Simulation summary

In the lab, WO3 (P21/c) at ambient pressure shows a volume of 13.22 Å³/atom (diffraction). r²SCAN predicts that tungsten trioxide (space group Pm-3m) (5 GPa) has a V/N of 14 Å^3/atom.
SevenNet-l3i5+D3(BJ) (machine-learned potential) gives SnTeS4 (space group P-1) a V/N of 24 Å^3/atom.
SevenNet-l3i5 (machine-learned potential) predicts that NaLaSi2O6 (space group P4/mmm) has a V/N of 10 Å^3/atom.
PET-OMat-S (machine-learned potential) predicts that VGaSe4 (space group Pnc2) has a V/N of 21 Å^3/atom.
r²SCAN predicts that Ga4Co3Pt (space group R3) (↑↓↑↓ spin stacking of (0001) planes) has a V/N of 13 Å^3/atom.
PBEsol gives CoNiGe2 (space group P21/m) a V/N of 13 Å^3/atom.
PBEsol gives TaMg2O3 (space group C2/m) (remark: doubtful: it relaxed to a cell whose proportions differ from the given one's by over 8%) a V/N of 10 Å^3/atom.
HSE06 gives Ta8Si (space group I4/mmm) a V/N of 18 Å^3/atom.
PBEsol predicts that AlIn3P2Sb2 (space group Cm) has a V/N of 28 Å^3/atom.
In experiments on Sb (Pm-3m), the volume is 31.55 Å³/atom (diffraction). rev-vdW-DF2 gives simple cubic antimony a V/N of 31 Å^3/atom.
PBE predicts that In2Ag2Ni2La5 (space group Pbam) has a V/N of 26 Å^3/atom.
r²SCAN gives SnMg3Si2O8 (space group C2/m) (+1% isotropic strain within the (100) plane) a V/N of 12 Å^3/atom.
PBEsol predicts that InCo3AuNi (space group P-6m2) has a V/N of 13 Å^3/atom.
r²SCAN+D3(BJ) predicts that Sn3Se4Te2 (space group P3m1) (3 GPa) has a V/N of 26 Å^3/atom.
PBEsol gives Co5MnSb (space group P4/mmm) a V/N of 12 Å^3/atom.
MS-B86bl gives PbCdSe2 (space group P4/mmm) a V/N of 27 Å^3/atom.